Calculations on BC2N (R3m) with r²SCAN yield a calculated VBM–CBM gap of 4.2 eV. When BC2N (phase not stated) is measured, the band gap is 2.0 eV. Calculations on NaBiFeNbO6 (R3) with r2SCAN+U yield a frequency of the lowest-lying optic mode at the zone centre of 102 cm⁻¹. Calculations on Cu2NaAsSe4 (I-42m) with r²SCAN yield a shear modulus of 14 GPa and an elastic modulus (E) of 38 GPa. Calculations on Sb2Se2S (Pnma) (temperature: 300) with Boltzmann equation in r2SCAN+rVV10 yield a Tr(κL)/3 at 300 K from DFT (r2SCAN) and the Boltzmann transport equation of 1.15 W m⁻¹ K⁻¹, a mean fractional phonon linewidth at T = 300 K from r²SCAN Boltzmann transport calculations of 5.22 % and a r2SCAN BTE coherent share of κ_lat at 300 K of 19.78 %. With r²SCAN, we obtain for an AlOs4Si3(0 0 1) slab (P4/mmm) a workfunction of 4.6 eV. Calculations on a NbTlSe3(1 0 -2) slab (P21/c) with r2SCAN+rVV10 yield a surface energy per unit area of 0.4 J/m2. With a Pourbaix diagram (r2SCAN, with tabulated energies of ions and oxides), we obtain for Y3CaO2N2 (C2/m) (pH: 7) an energy above the Pourbaix hull at pH = 7 and E = 0.6 V of 1.71 eV per atom, an atomic fraction lost to dissolution or gas evolution at pH 7 and 0.6 V (excluding O and H) of 100 % and a volume of oxygen-bearing solid decomposition products relative to the original volume at 0.6 V and pH 7 of 0.0. With r²SCAN, we obtain for Al2SiO5 (Imm2) a formation energy of -3.2 eV per atom. Experiment gives Al2SiO5 (sillimanite, Pnma) a formation enthalpy of -619.8 kcal/mol (298 K). With r2SCAN+U+rVV10, we obtain for AlCuF5 (C2/c) a lowest optical phonon frequency of 44 cm⁻¹. Calculations on BeCd2HgTe4 (Pmn21) with r2SCAN+rVV10 yield a K0 of 46 GPa. Calculations on LaY2Si6N11 (P4bm) with an optimally tuned hybrid (PBE-based) yield a tuned SR EXX fraction of 26.1 % and a mean-square spread of the Wannier orbital chosen for optimal tuning of 1.38 Å². With r²SCAN, we obtain for CsAcSiO4 (P212121) a theoretical density of 6.61 g/cm³, a ΔE vs. competing phases of 4 meV atom⁻¹ and a cohesive energy of the solid of 6.01 eV per atom. With isotropic Eliashberg theory in r2SCAN, we obtain for Zr5PaN6 (C2/m) a superconducting critical temperature Tc from the isotropic Eliashberg equations of 6.5 K. With Kwant, on bands from HSE06 with spin-orbit coupling, we obtain for GaMgSbSe (Pmn21) (donors: 5, acceptors: 5, bias: 0.3) a tunnelling current density under 0.3 V reverse bias of 4.2 log₁₀ of A/cm², a tunneling resistance-area product (RA) at zero bias of -3.5 log₁₀ of Ω cm² and a peak forward tunneling current density of 1.6 log₁₀ of A/cm². With r²SCAN, we obtain for a BeZnTe2(0 1 0) slab (Pna21) a surface energy per unit area of 0.3 J/m2. Calculations on Mg2AsI6Br (P-1) with the Bethe-Salpeter equation (on r2SCAN's bands) yield an Eb^BSE (lowest singlet exciton) of 0.915 eV, an energy offset ΔE of the lowest optically bright exciton from the lowest singlet state of 179 meV, a splitting between the lowest singlet and the first non-dark singlet of 34 meV, a first bright exciton's total oscillator strength of 0.60 per nm³, an oscillator strength of the first bright exciton along its strongest polarization direction of 1.8 per nm³ and an energy of the lowest singlet exciton relative to the lowest triplet of 505.5 meV. Calculations on IrTa2B2 (P4/mbm) with a learned potential, harmonic, on a structure that the potential relaxed and DFT didn't yield a lowest zone-center optical phonon frequency (MLIP, imaginary shown as negative) of 133 cm⁻¹, a maximum phonon frequency at Γ from a machine-learned interatomic potential (no NAC) of 641 cm⁻¹, a phonon ω_min over cell-doubling q (ML potential, < 0 if imaginary) of 86 cm⁻¹, a frequency of the most unstable phonon mode with a machine-learned interatomic potential (negative, or 0 if all modes are stable) of 0 cm⁻¹, a MLIP maximum phonon frequency of 641 cm⁻¹ and an average vibrational frequency calculated with a machine-learned force field of 309 cm⁻¹. With rev-vdW-DF2, we obtain for PbTe (Cmcm) a theoretical density of 8.17 g/cm³ and a ΔE vs. competing phases of 50 meV atom⁻¹. When PbTe (altaite, Fm-3m) is measured, the density is 8.2 g/cm³ (specific gravity). With HSE, we obtain for BiDy3Cs4S8 (R-3m) (remark: 4f levels left out) a calculated VBM–CBM gap of 2.9 eV. Calculations on a ZnCdP4(0 1 0) slab (Pc) with r²SCAN yield a surface energy per unit area of 0.8 J/m2. Calculations on W2GaZn2Pb2AgO12 (I41/acd) with r2SCAN+U yield a shear modulus of 49 GPa and an elastic modulus (E) of 130 GPa. With HSE06 with spin-orbit coupling, we obtain for AlHgAsTe (Pmm2) a HSE06 band gap including spin-orbit coupling of 0.80 eV, a HSE06 spin splitting at the valence band maximum of 7 meV, a linear-in-k spin-splitting parameter of the valence band edge from HSE06 of 0.48 eV Å, a Rashba character of the spin texture around the valence band maximum in HSE06 of 42 %, a fraction of the valence-band-edge spin texture along a single axis (HSE06) of 99 % and an overall proportion of VBM spin polarization along one axis from HSE06 of 99 %. Calculations on AlGa3As4 (P3m1) with r2SCAN+rVV10 yield a net magnetic moment μ of 0.0 Bohr magnetons per atom. With r²SCAN, we obtain for a magnesium nitride(11-20) slab (P63/mmc) a surface energy per unit area of 1.5 J/m2.